DFT results

AgInSe2 [R-3m], +1.5% uniaxial strain along [1-100] | HSEsol | calculated minimum vertical band gap: 0.679 eV | E(ε) − E(0): -1.438 meV atom⁻¹ | axial stress under uniaxial loading (tensile positive): 0.372 GPa; vs observed: unstrained AgInSe2 (chalcopyrite, I-42d): band gap = 1.24 eV (direct)
Al5P2AsN2 [I-4m2], 3 GPa | HSE06 | mean atomic volume: 15.6 A^3/atom
HfAsN [P4/nmm] | r²SCAN | volumetric mass density: 8.913 g/cm^3 | average nearest-neighbor distance: 2.322 Å | unit cell dimension a: 3.862 Å | c-axis length: 6.681 Å | average N-site bond length (8 nearest neighbors): 2.425 Å
LaBiO4 [C2/c] | PBEsol (remark: doubtful) | mean electronic dielectric constant ε∞: 5.794 | n_avg (long-wavelength limit, mean over directions): 2.407
PtTi4 [R-3m] | r2SCAN+SOC | DOS within ~0.2 eV of EF: 1.247 states/eV per atom
Cs3RbS2 [P-4m2] | PBEsol (remark: without LO-TO splitting) | highest-frequency Γ mode without LO–TO splitting: 176 cm⁻¹
Ti2C [R-3m] | PET-OMAD-S (machine-learned potential) | GH: 55.81 GPa | E_Hill: 146.1 GPa | c11: 302.8 GPa | c12: 76.28 GPa | c13: 50.18 GPa | c33: 211.2 GPa
Nb4GaSi [I422] | HSE06 | lowest ω_opt(Γ) (< 0 if imaginary): 131.5 cm⁻¹
AlIrTi [P-62m] | HISS+SOC | calculated band gap Eg: 0.00 eV
Ti2CuAl3 [R-3m], +2.25% biaxial strain in the (11-20) plane, other dimensions held | HSE06 | calculated band gap Eg: 0.00 eV
MnSr2O3 [Immm] | PBEsol (remark: without LO-TO splitting) | highest-frequency Γ mode without LO–TO splitting: 545 cm⁻¹
NbP2 [C2/m], under uniaxial strain of +1.2% in the [010] direction | PBEsol | E(ε) − E(0): 1.700 meV atom⁻¹ | axial stress under uniaxial loading (tensile positive): 2.877 GPa
Zn3PbSe2STe [Cm], at the lattice parameters of CdZn3Se2STe | r²SCAN | calculated band gap Eg: 0.80 eV
ordered Sn0.6Ge0.4 [Imm2], 1 GPa | PBEsol | DOS within ~0.2 eV of EF: 0.099 states/eV per atom
Mo2Ta [Fd-3m] | PBEsol+DMFT | max. long-lived d moment (PM state): 0.075 Bohr magnetons | maximum equal-time d-shell moment: 1.751 Bohr magnetons | quasiparticle mass enhancement 1/Z: 1.068
1T-HfSe2, under uniaxial strain of -1% in the [11-20] direction | CAM-B3LYP | calculated minimum vertical band gap: 4.707 eV; vs observed: unstrained HfSe2 (1T, P-3m1): smallest direct gap = 2.02 eV (reflectivity)